We ran LDA on VPbO2 (R-3m) and found that its density of states within about 0.2 eV of the Fermi level is 0.970 states/eV per atom, its mean Fermi velocity is 2.166 10⁵ m/s, its spin polarisation near the Fermi level is 90.02 % and its largest spin moment on one atom is 1.643 μB. When V2Pt3Zn (P4/mmm) (-0.8% biaxial strain in the (110) plane) is calculated with r2SCAN, the lattice constant a is 2.731 Å, the lattice constant c is 11.27 Å, the density is 14.87 g/cm³, the mean distance to the nearest neighbour is 2.666 Å, the shortest distance from Zn to its first shell of neighbours is 2.692 Å and the longest distance from Zn to its first shell of neighbours is 2.731 Å. When Zr5AlC2 (P-6m2) is calculated with HSE06, the calculated band gap is 0.00 eV. When CaAg2Ge2 (I4/mmm) (+3% biaxial strain in the (001) plane) is calculated with r2SCAN, the density of states within about 0.2 eV of the Fermi level is 0.295 states/eV per atom, the energy relative to the unstrained cell is 10.65 meV/atom and the mean in-plane stress, positive in tension is 2.613 GPa. We ran r2SCAN+rVV10 on SnPtS3Te (P3m1) (-0.8% uniaxial strain along [11-20]) and found that its lattice constant a is 3.689 Å, its lattice constant c is 11.74 Å, its density is 6.488 g/cm³, its mean distance to the nearest neighbour is 2.549 Å, its shortest distance from Pt to its first shell of neighbours is 2.418 Å and its longest distance from Pt to its first shell of neighbours is 2.430 Å. When Pb3MgS4 (Pmn2_1) is calculated with r2SCAN, the electron effective mass is 0.35 electron masses. We ran HSE06 on Ba2CdB2O6 (R-3m) (on the lattice of Ba2MgB2O6) and found that its calculated smallest direct gap is 5.592 eV. When CoAg2CuSn4 (P3m1) is calculated with HSE06, the density of states within about 0.2 eV of the Fermi level is 0.323 states/eV per atom. When CSe2 (P42/mnm) (at 4 GPa, started as P41212) is calculated with rVV10, the enthalpy relative to the P42/mnm structure is 2.25 meV/atom. We ran HSEsol on CoNiAl12 (P-1) and found that its density of states within about 0.4 eV of the Fermi level is 0.310 states/eV per atom. We ran r2SCAN+D3(BJ) on SnO (Pmn2_1) (-1.5% biaxial strain in the (100) plane) and found that its electron effective mass is 0.33 electron masses. We ran SevenNet-0 (machine-learned potential) on NaBeAs (P4/nmm) and found that its volume is 17.7 Å³ per atom. Experiment gives NaBeAs (P63/mmc) a volume of 18.85 Å³/atom (diffraction). We ran optB86b-vdW on Mn2S3 (R-3c) and found that its density of states within about 0.2 eV of the Fermi level is 0.573 states/eV per atom and its largest spin moment on one atom is 2.089 μB. We ran PBEsol on InNbP2O8 (C2/m) and found that its calculated smallest direct gap is 1.894 eV. When Si2S3 (P-31m) is calculated with HSE06, the density of states within about 0.2 eV of the Fermi level is 0.267 states/eV per atom. When Bi2CF2 (P-3m1) is calculated with vdW-DF-cx, the shear modulus (Hill average) is 32.31 GPa, the Young's modulus (Hill average) is 84.79 GPa, the elastic constant C11 is 138.0 GPa, the elastic constant C12 is 80.52 GPa, the elastic constant C13 is 53.95 GPa and the elastic constant C33 is 75.25 GPa. When a 2D sheet of MoReS4 (+3% biaxial strain in its plane) is calculated with r2SCAN, the density of states within about 0.2 eV of the Fermi level is 0.374 states/eV per atom, the energy relative to the unstrained cell is 9.977 meV/atom and the mean in-plane stress, positive in tension is 2.598 N/m. We ran r2SCAN on ZrTaSnS6 (Cm) and found that its density of states within about 0.2 eV of the Fermi level is 0.243 states/eV per atom. We ran PBEsol on NbVO5 (Cc) (+2% uniaxial strain along [010]) and found that its volume is 11.3 Å³ per atom. When Sb2S2Se (R-3m) is calculated with rev-vdW-DF2, the elastic constant C13 is 20.86 GPa, the elastic constant C33 is 39.59 GPa, the elastic constant C44 is 24.27 GPa and the Poisson's ratio (Hill average) is 0.237. When Cd4MgPbSe4Te2 (Pmm2) (at 3 GPa) is calculated with DD-r2SCANH, the calculated band gap is 2.01 eV. We ran OFR2 on Cu3Sn2Sb (P4/mmm) and found that its volume is 18.2 Å³ per atom. We ran r2SCAN+rVV10 on GeSe2 (P4_12_12) and found that its volume is 26.7 Å³ per atom. When FeB-type MnB is calculated with PBEsol, the density of states within about 0.2 eV of the Fermi level is 0.603 states/eV per atom, the spin polarisation near the Fermi level is 31.24 %, the largest spin moment on one atom is 1.815 μB, the magnetocrystalline anisotropy (positive for an easy axis) is 0.005 meV/atom, the magnetocrystalline anisotropy per volume (positive for an easy axis) is 0.089 MJ/m³ and the orbital moment of the most magnetic element is 0.018 μB.